InMo3Se3 (P63/m): calculated and measured properties

Band gap: lab: 0 eV (a metal, no gap) | calculated: RPBE 0.00 eV; HSE03 0.00 eV; TPSS 0.00 eV; HSE06 0.00 eV; PBEsol 0.00 eV; WC 0.00 eV; LDA 0.00 eV; revPBE 0.00 eV; LAK 0.00 eV; r2SCAN+rVV10 0.00 eV; PBE 0.00 eV; r2SCAN 0.00 eV
Lattice constant a: lab: 8.851 Å | calculated: PBE 9.08 Å; r2SCAN 9.055 Å; LDA 8.629 Å; PBEsol 8.745 Å
Lattice constant c: lab: 4.492 Å (Tl2Mo6Se6 type, single crystal, X-ray diffraction); 4.497 Å; 4.49 Å | calculated: PBE 4.512 Å; LDA 4.455 Å; r2SCAN 4.494 Å; PBEsol 4.478 Å